Simulation summary

* Al5As3InP3 (Cm, #8): GGA-PBE formation energy per atom -0.49 eV per atom
* Cd4HgS2Te3 (Cm, #8), +2% biaxial strain in the (100) plane: GGA-PBE maximum distance from Hg to its first-shell neighbors 2.896 Å, ε_⊥ (normal to the (100) plane) -1.967 %
* PdAuSn8 intermetallic (C222, #21): r2SCAN meta-GGA electronic DOS in a window of about ±0.2 eV centered on the Fermi energy 0.368 states/eV per atom
* indium iron oxide (InFeO3) (R32, #155), +3% uniaxial strain along [0001], other dimensions held: GGA-PBE computed lowest direct bandgap 0.968 eV
* CaCuNiP2 (I-4m2): BLYP volume per atom 15.9 Å³/atom
* hexagonal MnTe: r2SCAN meta-GGA volume per atom 24.5 Å³/atom [observed: volume 25.70 Å³/atom (300 K, diffraction)]
* MnN2Si (Pna21, #33), +0.5% biaxial strain in the (010) plane: PET-OMat-S (machine-learned potential) volume per atom 11.2 Å³/atom [observed: unstrained MnN2Si (Pna21): volume 10.89 Å³/atom (diffraction)]
* Ge2Si4W3 (Cm, #8), at 2 GPa: r2SCAN meta-GGA a 8.544 Å, b 3.239 Å, c lattice constant 9.730 Å, density ρ 10.79 g/cm^3, average nearest-neighbor distance 2.599 Å, minimum first-shell coordination distance d_min of Si 2.583 Å
* MoS2Se2W (Pm, #6), +2% biaxial strain in the (001) plane: GFN1-xTB (tight binding) hole conductivity effective mass (directional harmonic mean) 0.623 m0, ΔE vs. the undeformed cell 8.516 meV/atom, mean in-plane stress σ_∥ (positive = tensile) 3.614 GPa
* Al4TeSe2S (P3), +2% biaxial strain in the (0001) plane, other dimensions held: HSE06@PBE computed lowest direct bandgap 1.894 eV
* ZnSnO2 (P4mm): revPBE+D3(BJ) (remark: doubtful) electron effective mass m* 0.32 m0
* LiNbO3 (Pm-3m): GGA-PBEsol volume per atom 12.1 Å³/atom [observed: LiNbO3 (R3c): volume 10.62 Å³/atom (300 K, diffraction)]
* As2BiMg3P (P-6m2, #187), at 1.5 GPa: GGA-PBEsol volume per atom 28.2 Å³/atom
* KLaWO4 (I4mm): MACE-MPA-0 (machine-learned potential) (remark: without LO-TO splitting) top zone-centre optical mode 582 cm^-1
* RhCoPt2 intermetallic (C2/m, #12), +1% uniaxial strain along [001]: GGA-PBEsol maximum distance from Pt to its first-shell neighbors 2.734 Å, mean transverse normal strain -0.287 %
* SrSn2 intermetallic (P4332, #212): GGA-PBE volume per atom 35.5 Å³/atom
* CdHg4Te5 (I-4m2), +0.75% biaxial strain in the (100) plane: GGA-PBE computed energy gap 0.00 eV [observed: unstrained Hg0.8Cd0.2Te (alloy, F-43m): band gap 0.16 eV (298 K, optical absorption)]
* LaPt2Zn (P63/mmc): GGA-PBEsol volume per atom 18.4 Å³/atom
* NdGa3 (Pm-3m): r2SCAN meta-GGA electronic DOS in a window of about ±0.4 eV centered on the Fermi energy 0.764 states/eV per atom, maximum site-projected spin moment 3.102 μB
* Al3In2P3Sb2 (Cm, #8): PET-OMAD-S (machine-learned potential) lowest Γ-point phonon frequency excluding acoustic modes (imaginary reported as negative) 55.21 cm^-1
* InNbSe2Te2 (P-6m2, #187): r²SCAN+D3(BJ) a 3.746 Å, c lattice constant 12.63 Å, density ρ 6.718 g/cm^3, average nearest-neighbor distance 2.777 Å
* barium iron fluoride (BaFeF4) (Cmc21, #36): PET-OMat-S (machine-learned potential) volume per atom 16.2 Å³/atom [observed: volume 15.33 Å³/atom (diffraction)]
* zinc tungsten oxide (ZnWO4) (P2/c, #13), -1% biaxial strain in the (100) plane: PBE0@PBE computed lowest direct bandgap 5.431 eV
* Pb2HfTiO6 (P4/mmm): GGA-PBE formation energy per atom -2.35 eV per atom